Simulation summary

At the B3LYP level, WCl4 [C2/m] shows a computed direct gap E$_g$^dir of 1.86 eV.

According to B3LYP, Ti3O5(OH)2 [C2/m] (on the r2SCAN+rVV10 structure) has a computed direct gap E$_g$^dir of 5.08 eV. Experiment gives Ti3O5(OH)2 (layered trititanate, C2/m) a band gap of 3.65 eV (nanostructure, UV-vis diffuse reflectance).

According to B3LYP, α-ZnLiPO$_4$ has a computed direct gap E$_g$^dir of 6.45 eV.

According to CAM-B3LYP, triclinic SnAu$_2$K$_2$S$_4$ [P$\bar{1}$] (geometry optimized at the r²SCAN+rVV10 level) has a computed direct gap E$_g$^dir of 5.65 eV.

According to r2SCAN0, marcasite-type FeSe$_2$ has a computed direct gap E$_g$^dir of 3.54 eV.

At the PBE+D3 level, monoclinic SnTl$_2$S$_3$ [C2/m] (remark: D3 may have made this false) shows a computed direct gap E$_g$^dir of 0.94 eV. As measured, SnTl2S3 (C2/m) has a band gap of 1.44 eV (monoclinic).

According to vdW-DF3-opt2, calcite-type ZnCO$_3$ has a computed direct gap E$_g$^dir of 4.61 eV.

At the PBE0 level, tetragonal Zn$_3$P$_2$ shows a computed direct gap E$_g$^dir of 1.78 eV. Measurements on it find a band gap of 1.5 eV (300 K, direct).

According to B3LYP, InF3 [R-3c] has a computed direct gap E$_g$^dir of 6.34 eV. Experiment gives it a band gap of 8.2 eV.

According to HSE06 hybrid DFT, RbTiO(PO4) [Pna21] has a computed direct gap E$_g$^dir of 4.92 eV. As measured, it has an optical gap of 3.22 eV (along c, polarized transmission).

According to revPBE, monoclinic CdP$_4$ [P2$_1$/c] has a computed direct gap E$_g$^dir of 0.81 eV. In experiments on it, the band gap is 0.91 eV.

According to B3LYP, rock-salt RbF (at the r2SCAN geometry) has a computed direct gap E$_g$^dir of 8.01 eV. Experimentally, it has a band gap of 10.4 eV.

According to PBE0, Ba2GaSe4 [P21/c] has a computed direct gap E$_g$^dir of 2.73 eV. In the lab, Ba2GaSe4 (P21/c) shows a band gap of 1.63 eV (UV/vis/NIR diffuse reflectance).

According to HSE06+D3, cochromite (Cr$_2$CoO$_4$) (remark: D3 may have made this false) has a computed direct gap E$_g$^dir of 3.90 eV. When it is measured, the band gap is 2.5 eV (single crystal, 10 K, optical conductivity onset from reflectivity).

At the HSE06+D3 level, monoclinic Al$_2$SrO$_4$ [P2$_1$] shows a computed direct gap E$_g$^dir of 6.20 eV. In experiments on Al2SrO4 (P21), the band gap is 6.5 eV.

At the HSE06, corrected for spin-orbit coupling level, CsCl-type TlI shows a computed direct gap E$_g$^dir of 2.31 eV. In experiments on TlI (Cmcm), the band gap is 2.8 eV.

At the r2SCAN with spin-orbit coupling level, CdI2-type GeI$_2$ [P$\bar{3}$m1] (geometry optimized at the r²SCAN+rVV10 level) shows a computed direct gap E$_g$^dir of 2.08 eV. Experiment gives GeI2 (P-3m1) a band gap of 2.59 eV (optical measurement).

According to HSE06 hybrid DFT, monoclinic Tl$_2$TeI$_6$ [P2$_1$/c] (geometry optimized at the r²SCAN+rVV10 level) has a computed direct gap E$_g$^dir of 2.16 eV. Measurements on it find an optical gap of 1.47 eV (optical).

At the optB88-vdW level, Fe$_2$Ca$_3$Si$_3$O$_{12}$ garnet shows a computed direct gap E$_g$^dir of 0.97 eV.

At the r2SCAN+rVV10 level, CrP4 [C2/c] shows a computed direct gap E$_g$^dir of 0.36 eV.

According to BLYP, melilite-type CdSr$_2$Ge$_2$OS$_6$ has a computed direct gap E$_g$^dir of 2.06 eV. As measured, CdSr2Ge2OS6 (P-421m) has a band gap of 3.62 eV (tetragonal).

At the LAK level, orthorhombic Tl$_3$AsS$_4$ [Pnma] shows a computed direct gap E$_g$^dir of 2.41 eV. Experiment gives it a band gap of 1.8 eV.

At the vdW-DF2 level, monoclinic K$_4$GeP$_4$S$_{12}$ [C2/c] shows a computed direct gap E$_g$^dir of 1.69 eV.

At the vdW-DF3-opt2 level, cubic Cd$_4$As$_2$Br$_3$ [Pa$\bar{3}$] shows a computed direct gap E$_g$^dir of 0.93 eV.